First-principles data

DD-RSH-CAM predicts that Ti replacing Zn (TiZn) (site 2 of 3) in Mo₂Zn₃O₉ (P2₁/m) (1 in every 6 substituted) has a calculated widest gap in the density of states around EF of 2.216 eV, a calculated energy of the lowest unoccupied state relative to the highest occupied state of 1.727 eV, a total magnetization of the cell of 2 Bohr magnetons and a largest local magnetic moment (spin contribution) of 0.725 Bohr magnetons.
r2SCAN predicts that Cl replacing O (ClO) in IrRb₃O₄ (I4/mmm) (6.25% Cl substitution) has an a of 6.663 Å, a cell length c of 7.491 Å, a mean dopant–nearest-neighbour distance of 2.481 Å and a relative variation of the volume per atom of 4.731 %.
PBEsol predicts that Sc₃Sb₂Te (C2/c) has a formation energy from the elements of -1.08 eV atom⁻¹.
PBEsol gives Ti2PBi (P63/mmc) an electronic DOS in a window of about ±0.4 eV centered on the Fermi energy of 0.547 states/eV per atom.
PBEsol predicts that a MoW₃Nb(010) slab (Fmm2) (thickness t = 4.5 Å) has an electronic DOS in a window of about ±0.2 eV centered on the Fermi energy of 1.002 states/eV per atom.
PBE0 predicts that LiRb₂Sb (Cmcm) has a median ħω of optical transitions of 4.019 eV.
r2SCAN gives a Sn₂SiGe₂(110) slab (C2/m) (thickness t = 9.7 Å) (remark: doubtful) an electronic DOS in a window of about ±0.2 eV centered on the Fermi energy of 0.444 states/eV per atom.
vdW-DF3-opt2 gives the (11-20) surface of Zn4SSe2Te (R3m) (8.0 Å film) an electron affinity of 4.06 eV.
r2SCAN predicts that Ag₃GeTe₄ (Pmn2₁) has a formation energy from the elements of -0.08 eV atom⁻¹.
PBEsol+DMFT gives V2Ni3PtSi6 (Fmm2) a highest long-lived on-site d-electron moment in the paramagnetic (PM) phase of 0.701 Bohr magnetons, a highest instantaneous on-site magnetic moment of the d electrons of 2.020 Bohr magnetons and a quasiparticle mass enhancement of 1.497.
WC gives K replacing Sr (KSr) in InPd₄Sr (F4̄3m) (25% K substitution) (remark: doubtful) an electronic DOS in a window of about ±0.4 eV centered on the Fermi energy of 0.476 states/eV per atom.
HSE06 predicts that the (10-10) surface of Mg3ZrCu4 (R-3m) (5.1 Å film) has a calculated band gap of 0.00 eV.
r2SCAN+rVV10 gives GaZn₈Ni₆ (R3̄) a formation energy from the elements of -0.14 eV atom⁻¹.
r2SCAN predicts that Mg replacing Ti (MgTi) in Al₈PdTi₂ (P4/mmm) (1 in every 8 substituted) has an a of 4.094 Å, a cell length c of 10.58 Å, a mean dopant-site bond length (CN = 12) of 2.857 Å and a relative variation of the volume per atom of 0.871 %.
HSE06 gives the (001) surface of Sc6Rh5Ge (Immm) (6.8 Å film) an E_vac − EF of 3.91 eV.
rev-vdW-DF2 gives LiH₃O₂ (C2/m) a mean atomic volume of 7.5 Å³ per atom. Experimentally, it has a volume of 7.59 Å³/atom (diffraction).